With r2SCAN+rVV10, we obtain for Sr3Cu2Sn2P4 (space group R-3m) a volume of 22.9 Å³ per atom.

With r2SCAN+rVV10, we obtain for WZnGa2 (space group I4/mmm) a magnetic moment per atom of 0.00 μ_B/atom.

Calculations on CN5Ti3 (space group Pmmm) with DFT-r2SCAN yield a heat of formation of -1.20 eV atom⁻¹.

Calculations on the (001) surface of Ca2NiSi3 (space group Pmmn) (no spin) with DFT-PBEsol yield a WF of 2.11 eV.

Calculations on CrLaSi2 (space group Cmcm) with DFT-r2SCAN yield a K0 of 89 GPa.

In experiments on Bi2Ge3Te6 (R3m), the volume is 28.37 Å³/atom (diffraction). With optB86b-vdW, we obtain for Bi2Ge3Te6 (space group R3m) a volume of 30.5 Å³ per atom.

Calculations on Al8F48InNa6Rb17 (space group Fm-3m) with DFT-r2SCAN yield a K0 of 47 GPa.

With DFT-r2SCAN, we obtain for B6N6NaO6Ti12 (space group P-62m) a K0 of 123 GPa.

With DFT-r2SCAN, we obtain for LiMg7ScZn (space group P4/nmm) a volume of 21.1 Å³ per atom.

As measured, SnSe (Fm-3m) has a volume of 27.27 Å³/atom (diffraction). With r2SCAN+rVV10, we obtain for β-stannous selenide a volume of 26.4 Å³ per atom.

With DFT-r2SCAN, we obtain for RbBaZrNbO6 (space group P4/nmm) an elastic shear modulus of 102 GPa and an E-modulus of 252 GPa.

With r2SCAN+rVV10, we obtain for CsIn3Pt2 (space group P4/nmm) a volume of 25.9 Å³ per atom.

With DFT-HSE06, we obtain for RbS10TaW4 (space group Amm2) a calculated Eg of 2.19 eV.

With r2SCAN+U, we obtain for Ca8Mo7O32V (space group P-4) (remark: the magnetic order is undecided) a largest local moment of 0.19 μB, a saturation magnetisation μ_0M_s of 0.02 T, a spin polarization ratio at the Fermi energy (absolute value) of 100 % and a lowest energy among non-FM spin configurations, referenced to FM of 0.0 meV per magnetic atom.

Calculations on a L12 Pd3Y(110) slab with DFT-r2SCAN yield a WF of 4.02 eV.

With the Bethe-Salpeter equation (on r2SCAN's bands), we obtain for Ge12O48PbSi11 (space group C2) (gap: G0W0) an Eb^BSE (lowest singlet exciton) of 2.082 eV and an exciton singlet–triplet splitting of 475.7 meV.

With DFT-HSE06, we obtain for Ca2Ge3O8 (space group C2/m) a calculated lowest direct bandgap of 5.38 eV and a bandgap calculated with spin–orbit coupling (SOC) of 5.06 eV.

Calculations on CdInPSe (space group R3m) with DD-r2SCANH with spin-orbit coupling yield a difference between the lowest direct and fundamental band gaps (E_dir − Eg) in DD-r2SCANH of 0.00 eV.

Calculations on Cl8LiO4ScU2 (space group C2/m) with r2SCAN+rVV10 yield a K0 of 22 GPa.

With G0W0 from HSE06 with spin-orbit coupling, we obtain for zinc metagermanate (space group C2/c) (start: HSE06) a calculated Eg of 5.16 eV.

Experimentally, TeO2 (P41212) has a volume of 14.66 Å³/atom (diffraction). With r2SCAN+rVV10, we obtain for tellurium(IV) oxide (space group P2/c) a volume of 15.8 Å³ per atom.

Experiment gives BaB2O4 (β, R3c) a band gap of 6.2 eV (single crystal, 298 K, direct). With DD-RSH-CAM, we obtain for barium metaborate (space group Aea2) a calculated Eg (DD-RSH-CAM) of 9.02 eV.

With DFT-r2SCAN, we obtain for OsTa3 (space group P4/nmm) a heat of formation of -0.30 eV atom⁻¹.

Calculations on In3S6Sb (space group P21/m) with DFT-HSE06 yield a calculated Eg of 2.28 eV.